1. PtCo3Ge2 (P4mm): PBEsol lattice parameter a 3.592 Å, unit cell dimension c 5.939 Å, D_calc 11.21 g/cc, mean nearest-neighbour (NN) spacing 2.358 Å, mean Co–neighbor distance (9 nearest neighbors) 2.509 Å
2. LaYRhPd (Amm2): PBEsol (remark: without LO-TO splitting) maximum zone-center phonon frequency (no LO-TO splitting) 161 1/cm
3. Sc4MoWN8 (F222): HSE06 mean Mo–neighbor distance (4 nearest neighbors) 1.835 Å
4. PbGaAlS4 (P4/nbm): LDA (remark: doubtful: it includes the strain energy of another functional's geometry) E_f -0.87 eV per atom
5. RuZr (R-3m): LDA DOS within ~0.4 eV of EF 0.375 states/eV per atom
6. KRbF4 (Cmmm): PBEsol+D3 theoretical Eg 0.00 eV
7. Heusler ScNi2Sn: HISS DOS within ~0.2 eV of EF 0.370 states/eV per atom, mean Fermi speed 6.109 10⁵ m/s
8. BaSrCu3O5 (Amm2), -2% biaxial strain in the (001) plane: PBEsol lowest optical phonon frequency at Γ (imaginary shown as negative) 57.42 1/cm
9. Ba2TiS2Te2 (I4/mmm), at the lattice parameters of Ba2ZrS2Te2: LDA DOS within ~0.2 eV of EF 0.299 states/eV per atom
10. Ba2BeN2 (I4/mmm), -0.75% uniaxial strain along [100]: GW (G₀W₀@PBE) theoretical Eg 1.55 eV
11. CuZr3N (Pmmm): PBEsol DOS within ~0.2 eV of EF 0.671 states/eV per atom, Drude plasma energy ħω_p averaged over directions 3.983 eV, orientation-averaged ρλ product 12.68 10⁻¹⁶ Ω m²
12. Ca4HgO5 (I4/m): r²SCAN V/N 13.9 Å^3/atom
13. Rb2CaMgBi2 (P-4m2): HSE06 me* 0.11 m_e
14. Bi4SSeTe4 (Cm): r²SCAN+D3(BJ) me* 0.18 m_e
15. RuGe (Pm-3m): PET-OMat-S (machine-learned potential) (remark: without LO-TO splitting) maximum zone-center phonon frequency (no LO-TO splitting) 157 1/cm
16. Ba2MgCu (R3m): MACE-MPA-0 (machine-learned potential) V/N 41.7 Å^3/atom
17. CaMgO2 (Pmmn), +1.6% biaxial strain in the (001) plane: BLYP V/N 12.4 Å^3/atom
18. SrAg2GeS2Se2 (C2): PBEsol (remark: without LO-TO splitting) maximum zone-center phonon frequency (no LO-TO splitting) 374 1/cm
19. MgCd3S3Se (P3m1), at 4 GPa: HSE06 theoretical lowest direct band-gap energy E_dir 2.131 eV
20. Sr2ScSbO6 (I4/m), +1.6% biaxial strain in the (110) plane: HSE06 theoretical lowest direct band-gap energy E_dir 5.438 eV
21. MgCdNb2S7 (C2): r²SCAN V/N 25.4 Å^3/atom
22. Rb2NbCl3F (Immm): r²SCAN E_f -1.86 eV per atom
23. GeSe (Pmmn): LDA (remark: doubtful) V/N 21.9 Å^3/atom [experiment: GeSe (Pnma): volume = 22.91 Å³/atom (diffraction)]
24. NbVFe (Imma), +2.4% (010) biaxial strain, out-of-plane dimension fixed: PBEsol lowest optical phonon frequency at Γ (imaginary shown as negative) 111.2 1/cm
25. Al4AsBi3 (Pmm2): HISS theoretical Eg 0.78 eV
26. In3Al2P2As3 (R3m), biaxial ε∥ = -1%, (0001) plane: HSE06 perpendicular strain ε⊥ along the (0001) normal 0.549 %
27. Pd4InGaAl4 (C2/m), at 3 GPa: HSE06 theoretical Eg 0.00 eV
28. Mg2BeSe3 (Cc): HSEsol+SOC me* 0.38 m_e
29. Ag2Si (R-3m): PBEsol lowest optical phonon frequency at Γ (imaginary shown as negative) 48.40 1/cm
30. Sc4InGaN6 (P2/m): r²SCAN (remark: without LO-TO splitting) maximum zone-center phonon frequency (no LO-TO splitting) 669 1/cm
31. MgCd3S2Se2 (R3m): HSE06 theoretical lowest direct band-gap energy E_dir 1.830 eV
32. Ca3Ga3Ge2SbO14 (P321): r²SCAN E_f -2.36 eV per atom